Computed values

Compound & Space group & System & Functional & Remark & Result & experiment \\
\hline
MoPt2-type VPt₂ & Immm & - & PBE+D3 & - & cell parameter a 2.712 Å; lattice parameter b 3.785 Å; unit cell dimension c 8.313 Å & a = 2.73, b = 3.8, c = 8.323 Å (diffraction, on the paper's own axes) \\
Li₂Pt₃B & P4₃32 & - & PBE+D3 & - & mean atomic volume 12.8 Å3/atom & volume 12.84 Å³/atom (diffraction) \\
macedonite (PbTiO₃) & - & - & RPBE & it relaxed far from the starting structure & mean atomic volume 15.0 Å3/atom & volume 12.68 Å³/atom (298 K, diffraction) \\
InSb₂S₄Cl & C2/m & - & r2SCAN+D4 & - & theoretical min. direct gap 1.85 eV & band gap 1.8 eV (UV-vis diffuse reflectance) \\
orthorhombic GeSe & - & using the r2SCAN-rVV10 relaxed structure & HSE06 with spin-orbit coupling & - & theoretical min. direct gap 1.33 eV & smallest direct gap 1.15 eV (single crystal, room-temperature absorption) \\
zinc-blende AlN & - & - & HSEsol & - & mean atomic volume 10.3 Å3/atom & AlN (P63mc): volume 10.43 Å³/atom (diffraction) \\
scheelite CaWO₄ & - & geometry optimized with r2SCAN & RPA & - & formation energy per atom -2.79 eV atom⁻¹ & formation enthalpy -1641 kJ/mol, or -2.835 eV/atom (tetragonal) \\
LuCd₄O(BO₃)₃ & Cm & - & rev-vdW-DF2 & - & mean atomic volume 11.9 Å3/atom & volume 11.77 Å³/atom (293 K, diffraction) \\
naquite (FeSi) & - & - & r2SCAN & - & stiffness matrix element C33 367 GPa; stiffness matrix element C44 139 GPa; stiffness matrix element C66 139 GPa & C44 125.2 GPa (single crystal, 300 K) \\
NaCl-type YbSe & - & - & PBEsol & - & formation energy per atom -1.99 eV atom⁻¹ & formation enthalpy -443.9 kJ/mol (298 K) \\
Eu2ZnGe2OS6 & P-421m & - & RPBE & - & formation energy per atom -1.17 eV atom⁻¹ & - \\
wolframite InTaO₄ & - & - & HSE06+D3 & - & G (polycrystalline average) 79.7 GPa; orientation-averaged Young's modulus 211 GPa; orientation-averaged Poisson's ratio 0.323; stiffness matrix element C11 287 GPa; stiffness matrix element C12 167 GPa; stiffness matrix element C13 165 GPa & - \\
Ba₃P₃O₁₀Cl & Pca2₁ & - & HSE06 & - & formation energy per atom -2.84 eV atom⁻¹ & - \\
tetragonal FeTe & P4/nmm & - & r2SCAN0 & - & mean atomic volume 29.8 Å3/atom & FeTe (P63/mmc): volume 17.67 Å³/atom (diffraction) \\
Zn₂MoO₄(SeO₃) & P2₁ & - & B3LYP & it relaxed far from the starting structure & theoretical min. direct gap 5.66 eV & - \\
TlCuSe₂ & I4̄2d & - & HSE06 & - & mean atomic volume 25.8 Å3/atom & volume 24.81 Å³/atom (diffraction) \\